Simulation summary

## Sb2SSeTe in P21/m, +3% biaxial strain in the (010) plane
r2SCAN+D3(BJ) results
mean atomic volume: 30.4 Å3/atom

## ScIrPdIn in I4̄m2, No. 119
LDA results
mean atomic volume: 16.2 Å3/atom

## hexagonal-diamond Ge, ε_biax = +0.8% in the (0001) plane
Tersoff (force field) results
mean atomic volume: 22.9 Å3/atom
experiment: unstrained Ge (Fd-3m): volume = 22.64 Å³/atom (298 K, diffraction)

## CuZr₂ in C2/m, No. 12, at 2.5 gigapascals
r2SCAN results
mean atomic volume: 19.1 Å3/atom
experiment: CuZr2 (I4/mmm) at ambient pressure: volume = 19.33 Å³/atom (diffraction)

## rock-salt ScS in Fm-3m
optB86b-vdW results
mean atomic volume: 17.4 Å3/atom
experiment: volume = 17.23 Å³/atom (diffraction)

## BaZnO₂ in P3₁21, No. 152
vdW-DF-cx results
mean atomic volume: 16.6 Å3/atom
experiment: volume = 17.00 Å³/atom (diffraction)

## ZnInGaSnN₄ in Pm, No. 6
r2SCAN results
mean atomic volume: 13.5 Å3/atom

## BaIrPdO6 in P312, -1.6% biaxial strain in the (0001) plane
MACE-MPA-0 (machine-learned potential) results
mean atomic volume: 15.6 Å3/atom

## Nb₄CN₃ in P2/m, No. 10
PBEsol results
mean atomic volume: 10.5 Å3/atom

## AgAl in P4₂/mmc, No. 131
AM05 results
mean atomic volume: 16.1 Å3/atom
experiment: AgAl (R-3m): volume = 17.18 Å³/atom (diffraction)

## GaAl₆P₇ in R3m, No. 160
GFN1-xTB (tight binding) results
mean atomic volume: 21.6 Å3/atom

## Al2B3N5 in I-4m2
HSE06 results
mean atomic volume: 7.5 Å3/atom

## HfNb₂C₂ in Immm, No. 71
HSEsol+SOC results
mean atomic volume: 13.5 Å3/atom

## RbK₂LaBr₆ in R3, No. 146
vdW-DF2 results
mean atomic volume: 43.1 Å3/atom

## Na₂TaBiO₆ in R3, No. 146, ε_biax = -1.6% in the (0001) plane
rev-vdW-DF2 results
mean atomic volume: 12.4 Å3/atom

## La2CrMoO8 in C2, +1% uniaxial strain along [001]
r2SCAN results
mean atomic volume: 13.7 Å3/atom

## InSbV₂O₈ in P2, No. 3
HSE06 results
mean atomic volume: 19.9 Å3/atom

## AlB4N5 in I-4, at 6 GPa
GFN1-xTB (tight binding) results
mean atomic volume: 6.8 Å3/atom

## orthorhombic LaInO₃
PET-MAD-S 1.6 (machine-learned potential) results
mean atomic volume: 14.0 Å3/atom
experiment: volume = 13.97 Å³/atom (295 K, diffraction)

## AgCuPS₄ in I4̄, No. 82
PBEsol results
mean atomic volume: 20.8 Å3/atom

## Sr₂Mg₂Pt₂Si₃Ge in C2, No. 5
WC results
mean atomic volume: 19.5 Å3/atom

## LaAuOS in P4/nmm, No. 129
PET-OMAD-S (machine-learned potential) results
mean atomic volume: 18.1 Å3/atom

## FrPdO₂ in Cmcm, No. 63
HSE06 results
mean atomic volume: 25.6 Å3/atom

## Ca₄Sn₂SeO₇ in Pm, No. 6
r2SCANh results
mean atomic volume: 14.5 Å3/atom

## SnGeSSe in Pmmn, No. 59, at 1.5 gigapascals
r2SCAN results
mean atomic volume: 23.3 Å3/atom

## Ru₂ZnAl₃ in Cmmm, No. 65
vdW-DF-C09 results
mean atomic volume: 13.7 Å3/atom

## NiAu₂Zn in P4/mmm, No. 123
AM05 results
mean atomic volume: 14.3 Å3/atom

## Zr₆PtIn in Pm3̄, No. 200
HSE06 results
mean atomic volume: 21.2 Å3/atom

## Pb7HgTe8 in Pmmm
PET-OMAD-S (machine-learned potential) results
mean atomic volume: 32.7 Å3/atom

## SrCaMgPAs in Cmc2₁, No. 36, at 1.5 gigapascals
MACE-MPA-0 (machine-learned potential) results
mean atomic volume: 25.0 Å3/atom

## HfMoPt4 in Pmmm
PET-MAD-S 1.6 (machine-learned potential) results
mean atomic volume: 16.0 Å3/atom

## Ti₄GaAlN₂ in P6̄m2, No. 187
PBEsol results
mean atomic volume: 12.8 Å3/atom